DFT results

Compound; Symmetry; Case; Theory; Result; measured
orthorhombic bromosilane (SiH3Br); Cmc2_1; -; evGW@r2SCAN; calculated min. direct gap 8.900 eV; -
trigonal Cu3TlS2; P-3m1; -; DFT-HSE06; calculated min. direct gap 1.818 eV; -
rhombohedral Bi2Te3; R-3m; -2.4% uniaxial strain along [1-100]; HISS; calculated min. direct gap 0.994 eV; unstrained Bi2Te3 (R-3m): smallest direct gap = 0.18 eV
Sr2SiS4; P21/m; -; DSH; calculated min. direct gap 5.050 eV; optical gap = 4.35 eV (roughly, the onset of absorption, at an unstated temperature, by diffuse reflectance, on a powder)
trigonal Sr3SSe2; P-3m1; uniaxial [1-100] strain of +1%; HISS; "calculated min. direct gap 4.100 eV; E_strain 0.650 meV per atom; uniaxial tensile stress (negative in compression) 0.707 GPa"; -
monoclinic silver plumbite (Ag2PbO2); C2/c; under biaxial strain of +2.4% in the (010) plane; SCAN+rVV10; calculated min. direct gap 1.710 eV; -
Rb4STe; R-3m; -; r2SCAN+D3(BJ); calculated min. direct gap 2.249 eV; -
zinc-blende MgSe; F-43m; +1.6% biaxial strain in the (001) plane; DFT-PBEsol; calculated min. direct gap 2.411 eV; unstrained MgSe (zinc blende, F-43m): band gap = 4.05 eV (300 K)
rhombohedral Pt2Ti2GeSi; R3m; uniaxial ε_[0001] = -2.25%, ε_⊥ = 0; GW (G₀W₀@r2SCAN); calculated min. direct gap 1.804 eV; -
Ga3AlN4; I-42m; -1.5% uniaxial strain along [001]; optB86b-vdW; calculated min. direct gap 2.359 eV; Ga3AlN4 (alloy, P63mc): band gap = 3.95 eV (film, 106 nm, 300 K, spectroscopic ellipsometry)
monoclinic Al2Li2Se3Te; C2; -; DFT-HSE06; calculated min. direct gap 3.525 eV; -
CaTi2O5; Pmmn; -; evGW@r2SCAN; calculated min. direct gap 6.601 eV; -
orthorhombic GeClBr; Pmn2_1; -; HISS+SOC; calculated min. direct gap 3.200 eV; -
trigonal Be2CaP2; P-3m1; -; vdW-DF3-opt1; calculated min. direct gap 1.411 eV; -
trigonal Ga7InSe6S2; P3m1; under 1.5 GPa pressure; MS2; calculated min. direct gap 1.314 eV; -
WF3; C2/m; +2.4% biaxial strain in the (001) plane, other dimensions held; HISS; calculated min. direct gap 1.314 eV; -
monoclinic Mg2As2S4BrCl; Cm; lattice parameters set to Mg2Sb2S4BrCl values; vdW-DF-cx; calculated min. direct gap 1.351 eV; -
orthorhombic CdZn3Te4; Amm2; -; DFT-PBEsol; calculated min. direct gap 1.041 eV; -
orthorhombic aluminum arsenate (AlAsO4); Cmmm; -; DFT (LDA); calculated min. direct gap 1.294 eV; -
orthorhombic nitrogen (N); Immm; under 4.5 GPa pressure; r2SCAN+D4; calculated min. direct gap 7.306 eV; N2 (Pa-3): optical gap = 8.5 eV (film, 6 K, VUV absorption)
Rb2K3AgO2Te; Pmm2; +2% biaxial strain in the (100) plane; DFT-HSE06; calculated min. direct gap 2.582 eV; -
CaGa2TiO6; R3; -; GW (G₀W₀@HSE06); calculated min. direct gap 5.820 eV; -
monoclinic Cd5BeS4Se2; Cm; -; evGW0@PBEsol; calculated min. direct gap 2.046 eV; -
tetragonal ZnAg2O4; I4_1/a; lattice parameters set to Ag2CdO4 values; DFT-PBEsol; calculated min. direct gap 0.988 eV; -